Crystal	Space group	System	Method	Remark	Result	experiment
HfMoN2	C2/m, no. 12	-	PET-OMAD-S (machine-learned potential)	-	shear modulus (VRH average) 164.3 GPa; modulus of elasticity (Hill average) 412.4 GPa; Hill-averaged Poisson ratio 0.255; v_L (polycrystal) 6.554 km s⁻¹; transverse acoustic velocity v_T in polycrystalline form 3.757 km s⁻¹; Debye temperature derived from elastic moduli 562.3 K	-
SnC	Pnnm, no. 58	-	PBEsol	-	atomic volume 16.1 Å³ per atom	-
L10 PtPd	-	biaxial ε_∥ = -1.5%, (001) plane	MACE-MPA-0 (machine-learned potential)	-	softest optical mode frequency at q = 0 (negative if unstable) 123.3 cm-1	-
ordered Sn0.3Ge0.4Si0.3	Cm, no. 8	+1.6% biaxial strain in (100), no Poisson relaxation	PBE	-	total energy per atom referenced to zero strain 5.364 meV atom⁻¹; average in-plane normal stress (+ tensile, − compressive) 2.066 GPa	-
KLaRu2O6	Amm2, no. 38	-	PBEsol	doubtful	shear modulus (VRH average) 82.93 GPa; modulus of elasticity (Hill average) 214.0 GPa; Hill-averaged Poisson ratio 0.290; v_L (polycrystal) 6.525 km s⁻¹; transverse acoustic velocity v_T in polycrystalline form 3.548 km s⁻¹; Debye temperature derived from elastic moduli 514.7 K	-
Sc6InN7	R-3m, no. 166	biaxial ε_∥ = -1.5%, (0001) plane	MACE-MPA-0 (machine-learned potential)	-	atomic volume 11.5 Å³ per atom	-
Ga4Sb3Bi	Pm, no. 6	-	PBEsol	-	unit-cell edge length a 7.159 angstrom; unit-cell parameter b 4.344 angstrom; c 7.530 angstrom; ρ 6.050 g/cm^3; mean nearest-neighbour distance 2.656 angstrom	-
Re3B	Cmcm, no. 63	uniaxial strain ε = -2.4% along [100]	PBE	-	maximum first-shell Re–neighbour separation r_max 2.238 angstrom; strain averaged over the two transverse directions 0.783 %	-
ZnIn2Se4	Aem2, no. 39	-	SCAN	-	calculated E_g (direct) 1.306 eV	ZnIn2Se4 (alloy, I-42m): smallest direct gap = 1.82 eV
Pb7S5Te2	C2/m, no. 12	uniaxial strain ε = +0.75% along [010]	PET-OMat-S (machine-learned potential)	-	atomic volume 29.4 Å³ per atom	-
VO2	Imma, no. 74	ferromagnetic (100) sheets with alternating magnetization	PBEsol	-	ρ 2.947 g/cm^3; mean nearest-neighbour distance 1.791 angstrom	VO2 (P21/c): density = 4.65 g/cm³
ordered PbZr0.5Ti0.5O3	P4mm, no. 99	+2% strain along [100], no Poisson relaxation	PBE	doubtful	reciprocal of the direction-averaged inverse hole effective mass 0.591 m_0	-
Mn2STe	P3m1	on the lattice of Cd2STe	PBEsol	-	mean Fermi velocity ⟨v_F⟩ 1.442 10⁵ m/s; largest atomic spin magnetic moment 4.325 Bohr magnetons	-
HfNb2Mo3N6	P-6m2	P-6m2 order with 0% unlike pairs	PET-OMAD-S (machine-learned potential)	-	ΔE relative to the P3m1 configuration -5.089 meV atom⁻¹	-
ordered Sc0.25In0.5Al0.25N	P4mm, no. 99	uniaxial strain ε = +2.4% along [110]	PBE	-	unit-cell edge length a 3.246 angstrom; c 8.984 angstrom; ρ 6.277 g/cm^3; mean nearest-neighbour distance 2.118 angstrom; shortest bond length from Sc to its first coordination sphere 2.056 angstrom; maximum first-shell Sc–neighbour separation r_max 2.381 angstrom	-
Hg3SeTe2	P3m1	-	PET-OMat-S+D3(BJ) (machine-learned potential)	-	atomic volume 33.3 Å³ per atom	-